DFT results

Q: What does rigid-ion Morse (force field) give for scandium aluminate (Pm$\bar{3}$m, No. 221)?
A: The bulk elastic modulus is 186 GPa.
Experimentally, ScAlO3 (orthorhombic perovskite, Pnma) has a bulk modulus of 232 GPa (298 K).

Q: What does PBE give for IrCuAl2 (P4/mmm)?
A: The atomic volume is 14 Å3/atom.

Q: What does LDA give for NbSi$_2$CGe$_2$ (P3m1, No. 156)?
A: The density of states within about 0.2 eV of the Fermi energy is 0.416 states/eV per atom.

Q: What does PBE+D3(BJ) give for silver aluminate (P4/mmm, No. 123)?
A: The formation energy is -1.4 eV/atom.

Q: What does r2SCAN give for AlB2-type niobium diboride (P6/mmm, No. 191)?
A: The atomic volume is 9 Å3/atom.

Q: What does PBE give for Ga$_2$BAs$_3$ (Imm2, No. 44) ((010) in-plane biaxial strain of -3%)?
A: The atomic volume is 19 Å3/atom.

Q: What does PBE give for silver tetrachloroaluminate (P$\bar{4}$2c, No. 112)?
A: The bulk elastic modulus is 8 GPa.

Task: estimate the PBEsol result for zinc-blende ZnS (F-43m) (+1.5% shear strain between [110] and [001]).
Answer: energy relative to the unstrained structure 0.649 meV per atom and shear stress 0.735 GPa

Task: estimate the r2SCAN result for rutile tin dioxide (P4$_2$/mnm, No. 136).
Answer: m$_h$* (harmonic average over directions) 1.421 m₀

Q: What does PBE+D3(BJ) give for Mo3ReS4Se4 (P3m1) (at 1 GPa)?
A: The cell parameter a is 3.186 Å, the cell parameter along the c axis is 24.47 Å, the mass per unit volume is 7.088 g/cm³, the average nearest-neighbor distance is 2.447 Å, the shortest Mo nearest-neighbour distance is 2.398 Å and the distance from Mo to its farthest first-shell neighbor is 2.516 Å.

Q: What does optB88-vdW give for GeHf$_5$N$_8$ (Pm, No. 6)?
A: The atomic volume is 15 Å3/atom.

Q: What does MACE-MPA-0 (machine-learned potential) give for TiIn (Pm$\bar{3}$m, No. 221)?
A: The atomic volume is 19 Å3/atom.

Task: estimate the LAK result for HfW$_2$VO$_8$ (P$\bar{4}$m2, No. 115) (lattice fixed to that of HfTi$_2$VO$_8$).
Answer: density of states within about 0.4 eV of the Fermi energy 0.363 states/eV per atom, near-E$_F$ spin polarization 22.25 % and largest local spin magnetic moment μ$_{spin}$ 2.023 μB

Q: What does WC give for 2H-copper scandium oxide (P6$_3$/mmc, No. 194)?
A: The atomic volume is 13 Å3/atom.
When CuScO2 (P63/mmc) is measured, the volume is 12.77 Å³/atom (100 K, diffraction).

Q: What does r2SCAN give for zincblende gallium nitride (F$\bar{4}$3m, No. 216)?
A: The atomic volume is 12 Å3/atom.
Experiment gives GaN (P63mc) a volume of 11.52 Å³/atom (diffraction).

Q: What does PBE+D3(BJ) give for Al3B5N8 (P3m1)?
A: The atomic volume is 10 Å3/atom.

Task: estimate the GFN1-xTB (tight binding) result for zincblende gallium arsenide (under biaxial strain of +2% in the (001) plane, other dimensions fixed).
Answer: lowest ω$_{opt}$(Γ) (< 0 if imaginary) 197.2 cm-1

Q: What does PET-OMat-S+D3(BJ) (machine-learned potential) give for In$_2$AlN$_3$ (R3, No. 146)?
A: The formation energy is -0.5 eV/atom.

Task: estimate the PBEsol result for MgZnO$_2$ (Pmc2$_1$, No. 26) (uniaxial strain ε = +2% along [100]).
Answer: energy relative to the unstrained structure 1.720 meV per atom and stress along the uniaxial loading direction (positive for tension) 2.345 GPa

Task: estimate the MS2 result for ZnC$_2$Se$_2$ (Pc, No. 7) ((010) in-plane biaxial strain of -1.2%) (remark: doubtful: so small a gap may close between the k-points).
Answer: computed energy gap 0.1 eV

Task: estimate the HSE06@PBE result for InAlSb$_2$ (Cm, No. 8) (uniaxial strain ε = +2% along [001]).
Answer: computed lowest direct bandgap 1.061 eV

Q: What does PW91 give for cubic CaTiO3 (Pm-3m)?
A: The atomic volume is 12 Å3/atom.
When CaTiO3 (Pnma) is measured, the volume is 11.18 Å³/atom (diffraction).

Task: estimate the LDA result for TaNbC$_2$ (P3m1, No. 156) (lattice fixed to that of TaNbN$_2$).
Answer: density of states within about 0.2 eV of the Fermi energy 0.643 states/eV per atom and average Fermi velocity 4.253 10⁵ m/s

Q: What does PBE give for Sc$_3$TiN$_4$ (Pm$\bar{3}$m, No. 221) ((110) in-plane biaxial strain of +0.75%)?
A: The density of states within about 0.2 eV of the Fermi energy is 0.172 states/eV per atom, the energy relative to the unstrained structure is 1.748 meV per atom and the mean in-plane stress (negative in compression) is 3.603 GPa.

Task: estimate the MACE-MPA-0 (machine-learned potential) result for MoCo2 (Fd-3m).
Answer: polycrystalline shear modulus in the Voigt-Reuss-Hill approximation 91.62 GPa, Young's modulus (Voigt–Reuss–Hill average) 237.8 GPa, elastic stiffness c11 311.7 GPa, elastic stiffness c12 138.3 GPa, elastic stiffness c44 95.07 GPa and ν (Hill average) 0.298

Q: What does PBE give for Ca$_2$PH (P3m1, No. 156)?
A: The atomic volume is 25 Å3/atom.

Q: What does PET-OMat-S (machine-learned potential) give for In$_3$Al$_2$P$_5$ (R3m, No. 160)?
A: The lowest ω$_{opt}$(Γ) (< 0 if imaginary) is 42.11 cm-1.

Task: estimate the LDA result for Hf$_2$CN (R$\bar{3}$m, No. 166).
Answer: density of states within about 0.2 eV of the Fermi energy 0.222 states/eV per atom and average Fermi velocity 9.176 10⁵ m/s

Task: estimate the r2SCAN result for Mo$_4$S$_7$Se (P3m1, No. 156) (remark: doubtful: it includes the strain energy of another functional's geometry).
Answer: formation energy -0.9 eV/atom

Q: What does LDA give for ruthenium tetroxide (C2/c, No. 15) (at p = 4 GPa) (remark: doubtful)?
A: The m$_h$* (harmonic average over directions) is 1.372 m₀.

Q: What does LDA give for HfZrTiTe$_6$ (P3m1, No. 156) ((0001) in-plane biaxial strain of +0.75%)?
A: The computed energy gap is 0.0 eV.

Q: What does PBE0 give for SrCa$_2$F$_6$ (I4/mmm, No. 139) ((001) in-plane biaxial strain of +1%)?
A: The computed energy gap is 9.6 eV.